Ag$_{2}$FeSnSe$_{4}$ (space group Pmn2$_{1}$) | HSE06 | computed smallest direct gap 0.95 eV
CaTbMo2O8 (space group I-4) | r2SCAN+U (remark: 4f levels left out) | computed smallest direct gap 1.25 eV
RbSnF$_{3}$ (space group Pmmn) | HSE06 | computed smallest direct gap 4.72 eV | computed energy gap including spin-orbit interaction 4.53 eV | computed direct band gap with SOC 4.71 eV
Cs$_{2}$ReBr$_{6}$ (space group Fm$\bar{3}$m) | r2SCAN+rVV10 | computed smallest direct gap 1.89 eV | computed energy gap including spin-orbit interaction 1.70 eV
Sr$_{2}$InTaO$_{6}$ (space group I4/m) | GW (G0W0 from r2SCAN) | computed smallest direct gap 6.57 eV | VBM quasiparticle weight Z 0.77 | quasiparticle residue at the bottom of the conduction band 0.82 | computed energy gap including spin-orbit interaction 6.51 eV | computed direct band gap with SOC 6.51 eV; vs experiment: Sr2InTaO6 (P21/c): band gap 3.84 eV (powder, diffuse reflectance)
FeV$_{3}$(PO$_{4}$)$_{6}$ (space group R3) | HSE06 | computed smallest direct gap 2.50 eV
BaSrAg2As2 (space group P-3m1) | HSE06 | computed smallest direct gap 0.58 eV | computed energy gap including spin-orbit interaction 0.51 eV | computed direct band gap with SOC 0.51 eV
RaCeAs$_{2}$ (space group R$\bar{3}$m) | r2SCAN+rVV10 | computed smallest direct gap 0.76 eV | computed energy gap including spin-orbit interaction 0.65 eV
Yb$_{5}$O$_{4}$(SeO$_{3}$)$_{2}$Cl$_{3}$ (space group C2/m) | HSE06 | computed smallest direct gap 3.94 eV
HgHF$_{3}$ (space group P2$_{1}$/c) | HSE06 | computed smallest direct gap 3.60 eV | computed energy gap including spin-orbit interaction 3.35 eV | computed direct band gap with SOC 3.38 eV
Y2FeNpO8 (space group Cmmm) | HSE06 | computed smallest direct gap 2.70 eV | computed energy gap including spin-orbit interaction 2.49 eV
LiEuTbS3 (space group C2/m) | HSE06 (remark: 4f levels left out) | computed smallest direct gap 0.85 eV